Calculated properties

a learned potential, on a structure that the potential relaxed and DFT didn't run on Cs-Pt-In compound Cs3Pt3In5 (P-6m2, No. 187) finished: volume after relaxation with a machine-learning interatomic potential instead of DFT = 41.58 Å3/atom, formation energy from a machine-learning potential on its own relaxed structure without DFT relaxation = -0.307 eV atom⁻¹, MLIP energy above competing phases (MLIP-relaxed structure, no DFT relaxation) = 83 meV atom⁻¹
r2SCAN run on magnesium zinc selenide (MgZn2Se3) (Cc, No. 9) finished: r2SCAN-BTE κl ∥ a at room temperature = 12.02 W m-1 K-1, b-axis κl at room temperature obtained by solving the BTE with the r²SCAN functional = 10.68 W m-1 K-1, r2SCAN BTE lattice thermal conductivity along c at room temperature = 11.95 W m-1 K-1, r2SCAN BTE mean free path Λ50 at 50% thermal conductivity accumulation at room temperature = 157.1 nm, direction-averaged phonon thermal conductivity of the isotopically pure crystal at room temperature from the Boltzmann transport equation with r2SCAN = 11.89 W m-1 K-1, proportion of heat-carrying phonon scattering due to four-phonon interactions in an r2SCAN BTE calculation at room temperature = 13.8 % [expt.: MgZn2Se3 (alloy, P63mc): thermal conductivity = 2.287 W/(m K) (295 K, photopyroelectric calorimetry)]
Boltzmann equation in r2SCAN run on α-Y2Si2O7 finished: coherence fraction κC/(κP + κC) at room temperature from r2SCAN BTE calculations = 27.30 %, ratio of the largest to the smallest principal lattice thermal conductivity at room temperature calculated with r2SCAN = 1.4, mean fractional phonon linewidth ⟨Γ/ω⟩ at room temperature from r²SCAN = 2.2 %
r2SCAN run on MgHf2ZrN4 (P4/mmm) finished: modulus of rigidity = 186 GPa, Young modulus = 449 GPa
r2SCAN, for the best-conducting or the mean polarisation run on Hf12Mg3YC4N12 (Im-3m, No. 229) finished: lowest plasmon energy ħω_p (highest-conductivity or averaged polarization) = 2.02 eV
r2SCAN run on Fe-Co-Rh compound Fe2CoRh (Pmma, No. 51), (100) surface finished: surface formation energy = 2.27 J/m^2
r2SCAN run on Ti4B2N3 (P-3m1), (01-13) surface finished: surface formation energy = 1.79 J/m^2
HSE06 with spin-orbit coupling run on PdS2Cl6 (P-1, No. 2) finished: valley splitting at the valence band maximum (HSE06) = 0.000 meV, Rashba contribution to the spin texture at the conduction band edge (HSE06) = 0.00 %, HSE06 Rashba fraction of the VBM spin texture = 0.00 %
HSE06 with spin-orbit coupling where it matters, at 300 K run on Ca4LiNaSb2O2 (P-4m2, No. 115) finished: HSE06 density-of-states hole mass mdh = 0.55 m_0, conduction-band DOS effective mass from HSE06 = 0.59 m_0
a learned potential, on a structure that the potential relaxed and DFT didn't run on SeO2 (P63, No. 173) finished: volume after relaxation with a machine-learning interatomic potential instead of DFT = 18.63 Å3/atom, formation energy from a machine-learning potential on its own relaxed structure without DFT relaxation = -0.700 eV atom⁻¹, MLIP energy above competing phases (MLIP-relaxed structure, no DFT relaxation) = 96 meV atom⁻¹ [expt.: SeO2 (P42/mbc): volume = 14.58 Å³/atom (139 K, diffraction); SeO2 (tetragonal, P42/mbc): formation enthalpy = -225.4 kJ/mol (298.15 K)]
an independent-particle absorption spectrum (r2SCAN+rVV10, shifted to HSE06's gap) run on SnMg2S2Cl4 (P-3m1, No. 164) finished: computed energy of the absorption threshold above the fundamental gap = 0.63 eV, birefringence at a wavelength of 589 nm = 0.132, refractive index n (λ = 589 nm) = 2.12
r2SCAN run on GaLuRbCsO4 (I-4, No. 82), (301) surface finished: surface formation energy = 0.82 J/m^2